DFT results

## chalcopyrite CdGeAs2 (I-42d)
PBEsol results
remark: doubtful: the k-points may have missed a band edge, or a crossing of bands
theoretical occupied-unoccupied gap: 0.054 eV

## TaNbCN (Pmm2), neutral H interstitial, 32-atom cell
PBEsol results
mean density of states in a window of roughly ±0.4 eV centred on E_F: 0.451 states/eV per atom

## Li6Cl4IBr (Cmmm)
PBEsol results
average electron effective mass: 0.42 m₀

## LuCuS2(11-20) surface (P3m1, No. 156), slab thickness = 7.6 Å
HSEsol results
E_vac − E_VBM: 5.48 eV

## NiRu(110) surface (P4/mmm, No. 123), slab thickness = 9.0 Å
r²SCAN+rVV10 results
theoretical band gap: 0.00 eV

## nickeline (nickel arsenide), (11-20) surface, slab thickness = 9.1 Å
PBE results
avg. NN distance r_NN: 2.368 Å
distance between the top and bottom atomic planes of the slab: 7.378 Å
minimum nearest-neighbour distance: 2.301 Å

## SnGe4STe4 (R3m, No. 160), Te-site Br (site 2 of 4), x_Br = 25%
LDA results
theoretical maximum gap around the Fermi energy: 0.283 eV
theoretical occupied-unoccupied gap: 0.000 eV

## TaW3S8 (P-6m2, No. 187), S-site Sb (site 1 of 4), x_Sb = 12.5%
PBE+D3(BJ) results
lattice constant a: 3.185 Å
length of lattice vector c: 24.82 Å
mean dopant-site bond length (CN = 3): 2.904 Å
ΔV/V (per-atom volumes): 2.491 %

## Ti2PtPdSi2 (Pmn21), (100) surface, 7.6 Å film
PBE results
theoretical band gap: 0.00 eV

## ZrTiCS (R3m, No. 160)
RPBE results
remark: doubtful: it includes the strain energy of another functional's geometry
heat of formation: -1.17 eV/atom

## PdNi3Si4 (P21/m, No. 11), neutral Ni monovacancy (site 1 of 3), relative to the pure elements, supercell of 32 atoms
PBE results
formation energy: 1.82 eV

## InGaAlP3(11-20) surface (P3m1, No. 156), slab thickness = 8.0 Å
PBE results
E_vac − E_VBM: 5.47 eV

## LaAu2 (Imma, No. 74)
PBE+D3(BJ) results
mean density of states in a window of roughly ±0.4 eV centred on E_F: 0.736 states/eV per atom

## ordered CrAs0.5Sb0.5(100) surface (Pmn21, No. 31), slab thickness = 5.5 Å
PBEsol results
avg. NN distance r_NN: 2.498 Å
distance between the top and bottom atomic planes of the slab: 4.065 Å
minimum nearest-neighbour distance: 2.430 Å

## B1 hafnium monocarbide(110) surface, slab thickness = 6.5 Å
PBE results
mean density of states in a window of roughly ±0.2 eV centred on E_F: 0.254 states/eV per atom

## HfMoCN (P3m1, No. 156)
MACE-MPA-0 (machine-learned potential) results
heat of formation: -0.58 eV/atom

## L10 NiPt (P4/mmm, No. 123)
PBEsol results
lattice constant a: 2.682 Å
length of lattice vector c: 3.573 Å
crystal density: 16.40 g cm⁻³
avg. NN distance r_NN: 2.605 Å
average bond length from Pt to its 12 closest atoms: 2.631 Å

## wurtzite zinc(II) sulfide (P63mc, No. 186), S-site As, 1 of 18 replaced
PBE results
lattice constant a: 3.845 Å
length of lattice vector c: 6.350 Å
mean dopant-site bond length (CN = 4): 2.420 Å
ΔV/V (per-atom volumes): 0.870 %

## ordered Sn0.2Si0.8C (P3m1, No. 156), C-site P (site 3 of 5), 1 of 20 replaced
PET-OMAD-S (machine-learned potential) results
energy of substitution: 0.77 eV

## CdBe3SSe3 (R3m, No. 160)
PBE0@PBE results
theoretical maximum gap around the Fermi energy: 4.144 eV
theoretical occupied-unoccupied gap: 4.144 eV

## alpha-iron(001) surface, slab thickness = 14.2 Å
PBEsol results
remark: doubtful: it includes the strain energy of another functional's geometry
specific surface energy: 3.03 J/m²
lab value: Fe (δ, Im-3m): mean surface energy 2.08 J/m² (polycrystal)

## fcc elemental silver, neutral native Ag interstitial, 27-site supercell
PBEsol results
remark: doubtful
mean density of states in a window of roughly ±0.4 eV centred on E_F: 0.290 states/eV per atom

## IrCo2Ni (Pmmm), (110) surface, 8.4 Å film
PW91 results
remark: not the ground state
specific surface energy: 2.35 J/m²

## ZrNb3C4 (R-3m, No. 166), Zr-site Hf, 1 of 4 replaced
r2SCAN results
mean density of states in a window of roughly ±0.4 eV centred on E_F: 0.320 states/eV per atom

## orthorhombic germanium monosulfide (Pnma, No. 62), two-dimensional crystal, 1L
optB86b-vdW results
electron affinity: 3.41 eV
lab value: GeS (Pnma): electron affinity 4.11 eV (photoemission ionisation energy minus band gap)

## WMoSe3Te (P3m1), neutral Te-on-W antisite, 24-atom cell, from the pure elements
PBE results
remark: doubtful: it includes the strain energy of another functional's geometry
formation energy: 5.24 eV

## ScAlN2 (P4/mmm)
PBEsol results
heat of formation: -1.54 eV/atom

## ordered Hf0.5Zr0.5O2(110) surface (I41/a, No. 88), slab thickness = 3.6 Å
PBE results
remark: doubtful: it includes the strain energy of another functional's geometry
specific surface energy: 0.86 J/m²

## C3Si(11-20) surface (R3m, No. 160), slab thickness = 5.7 Å
PW91 results
electron affinity: 4.52 eV

## MgSn2Br6 (P-31m, No. 162), neutral antisite Mg on the Sn sublattice, relative to the pure elements, supercell of 27 atoms
LDA results
formation energy: -2.21 eV

## monoclinic zirconium oxide, O-site S (4-fold site), 1 of 16 replaced
PBEsol results
remark: doubtful: it includes the strain energy of another functional's geometry
energy of substitution: 4.59 eV

## cubic dititanium carbide, neutral C monovacancy, 24-site supercell, μ_C at the C-rich limit
LDA results
remark: doubtful: it includes the strain energy of another functional's geometry
formation energy: 3.30 eV